Calculated properties

r²SCAN+rVV10 run on VO2F (space group No. 9), no spin finished: formation energy = -2.67 eV/atom
HSE06 run on Be(OH)F (space group Pmn21) finished: calculated band gap = 8.36 eV
a learned potential, quasi-harmonic to first order, on a structure that the potential relaxed and DFT didn't run on Dy3InN (space group Pm-3m) finished: thermal expansion along c at 300 K by a learned potential = 8.3 10⁻⁶/K
r²SCAN run on Ir4Zn3Ge (space group No. 229) finished: formation energy = -0.25 eV/atom
r²SCAN+rVV10 with independent particles and G0W0's gap, where absorption reaches 1 per μm run on Li3LaSb2 (space group P-3m1) (remark: by direct transitions alone, 0.83 eV above the indirect gap) finished: photon energy at which absorption reaches 1 per μm = 1.20 eV
r²SCAN+D4 run on Hg2SCN (space group No. 12) finished: lowest optical vibration at Γ = 19 cm⁻¹, highest vibration at Γ, with the longitudinal shift = 2148 cm⁻¹
r²SCAN run on Mg3Se8 (space group No. 148) finished: magnetic moment = 0.00 μB/atom
linear response in PBEsol run on LaAc3Ni2Pd2 (space group No. 25) finished: electron-phonon coupling λ = 0.48
r²SCAN run on LiGaSi2N4 (space group Pc) finished: electronic permittivity by r2SCAN = 4.37
r²SCAN run on OsS2 (space group No. 58) finished: calculated band gap = 0.27 eV [experiment: OsS2 (pyrite, Pa-3): optical gap = 2.0 eV (polycrystal)]
PBEsol run on C15 MgZn2 (space group No. 227) finished: volume = 15.9 Å³/atom [experiment: MgZn2 (P63/mmc): volume = 16.23 Å³/atom (diffraction)]
PBEsol run on CuAu I finished: density = 15.23 g/cm³, states at Fermi level = 0.30 per eV per atom [experiment: CuAu (tetra-auricupride, P4/mmm): density = 15.03 g/cm³]
r²SCAN run on Na2W4O13 (space group No. 5) finished: electronic permittivity = 4.04, lowest optical vibration at Γ = 65 cm⁻¹, highest vibration at Γ, with the longitudinal shift = 982 cm⁻¹, mean frequency of the polar vibrations = 199 cm⁻¹
HSE06 run on Tl3HgBr5 (space group No. 140) finished: calculated least direct gap = 2.55 eV
optB86b-vdW run on AuGeAs (space group No. 9) finished: energy above competing phases = -65 meV/atom
r²SCAN run on Al5Zr19N24 (space group No. 156) finished: least plasma energy over polarisations = 0.01 eV, share of sunlight that a flat surface absorbs = 16 %, plasmonic quality −ε1/ε2 at 800 nm = 8.17, reflectance at 800 nm = 95 %, transmittance of daylight through a film 10 nm thick = 75 %, contrast of the reflectance between polarisations at 800 nm = 2 points
r²SCAN+rVV10 run on SrBiSb (space group No. 11) finished: volume = 32.7 Å³/atom
r²SCAN+rVV10 run on InGe4SeI2 (space group No. 164) finished: density = 5.30 g/cm³, energy above competing phases = 45 meV/atom, cohesive energy = 3.33 eV/atom
DD-r²SCANH with spin-orbit coupling run on Zn(NO3)2 (space group No. 148) finished: calculated band gap = 6.50 eV
r²SCAN run on RbLiZnS2 (space group I-4m2) finished: share of the lattice thermal conductivity that is tunnelling between modes at 300 K by the Boltzmann equation in r2SCAN = 2 %, ratio of the best direction's lattice thermal conductivity to the worst's at 300 K by the Boltzmann equation in r2SCAN = 2.09, lattice thermal conductivity in its worst direction at 300 K by the Boltzmann equation in r2SCAN = 1.66 W/(m K), mean width of the phonons, as a share of their frequency, at 300 K by the Boltzmann equation in r2SCAN = 1.9 %, lattice thermal conductivity in its best direction at 300 K by the Boltzmann equation in r2SCAN = 3.46 W/(m K), free path beyond which half of the heat is carried at 300 K by the Boltzmann equation in r2SCAN = 15.3 nm
r²SCAN run on Lu2O(CO3)2 (space group No. 84) finished: magnetic moment = 0.00 μB/atom
r²SCAN run on Pt3Al5Si (space group Imm2) finished: width of the clear window above the lowest plasmon = 0.00 eV, width of the hyperbolic range of photon energy = 0.00 eV, chroma C* = 40, lightness L* = 91, redness a* = -9, yellowness b* = 39
a learned potential, which relaxed it where DFT didn't run on CaRuN2 (space group P4/mmm) finished: volume, as a learned potential alone relaxes it = 12.28 Å³ per atom, formation energy, as a learned potential alone relaxes it = -0.285 eV per atom, energy above rivals, as a learned potential alone relaxes it = 130 meV per atom
r²SCAN+rVV10 run on BaSnTeS (space group P4mm) finished: energy above competing phases = 36 meV/atom
linear response in PBEsol run on LiMgPtSi (space group F-43m) finished: electron-phonon coupling λ = 0.52
r²SCAN+D4 run on ordered W0.25Mo0.75Te1.5Se0.5 (space group No. 187) finished: density = 7.88 g/cm³, energy above competing phases = 27 meV/atom
r²SCAN run on LaW2O6 (space group No. 123) finished: volume = 13.4 Å³/atom
r²SCAN+rVV10 run on Zn(NH2)Cl (space group No. 24) finished: calculated band gap = 4.34 eV
PBEsol run on NaLuHg2O4 (space group C2/m) finished: density = 8.60 g/cm³
HSE06 run on Cs2NaInF6 (space group No. 225) finished: calculated band gap = 7.91 eV
r²SCAN run on YRh2B2C (space group No. 139) finished: volume = 12.2 Å³/atom
Boltzmann equation in PET-MAD, on a structure that the potential relaxed and DFT didn't run on LaAuO3 (space group No. 62), temperature: 300 finished: mean lattice thermal conductivity at 300 K by the Boltzmann equation in a learned potential = 5.49 W/(m K), lattice thermal conductivity in its best direction at 300 K by the Boltzmann equation in a learned potential = 8.70 W/(m K), lattice thermal conductivity in its worst direction at 300 K by the Boltzmann equation in a learned potential = 2.66 W/(m K), ratio of the best direction's lattice thermal conductivity to the worst's at 300 K by the Boltzmann equation in a learned potential = 3.27, mean lattice thermal conductivity with one isotope of each element at 300 K by the Boltzmann equation in a learned potential = 5.50 W/(m K), mean width of the phonons, as a share of their frequency, at 300 K by the Boltzmann equation in a learned potential = 1.8 %